DFT results

compound; space group; case; theory; result; expt.
chromium oxide (CrO₃); Ama2; uniaxial strain ε = +1.5% along [001]; PBE+D3(BJ); calculated band gap 1.94 eV; unstrained CrO3 (Ama2): optical gap 2.0 eV (crystalline)
strontium lead niobium oxide (SrPbNb₂O₆); P4/mmm; ε_biax = +2% in the (001) plane; DFT (PBE); "lattice constant a 4.150 Å; lattice constant c 8.066 Å; density 6.893 g/cm³; mean distance to the nearest neighbour 2.213 Å; shortest distance from Pb to its first shell of neighbours 2.925 Å; longest distance from Pb to its first shell of neighbours 2.934 Å"; -
ordered ZnS₀.₅Se₀.₅; P4̄m2; ε_biax = -1.5% in the (110) plane; GLLB-SC; hole mass (harmonic mean over directions) 0.409 m_e; -
CoPd intermetallic; R3̄m; +2.25% uniaxial deformation along [0001], cell otherwise fixed; DFT (PBEsol); "density of states within about 0.2 eV of the Fermi level 1.190 states/eV per atom; mean Fermi velocity 3.370 10⁵ m/s; spin polarisation near the Fermi level -73.92 %; largest spin moment on one atom 1.983 μB"; unstrained CoPd (alloy, Fm-3m): ordered moment 2 μB (for Co, neutron diffuse scattering)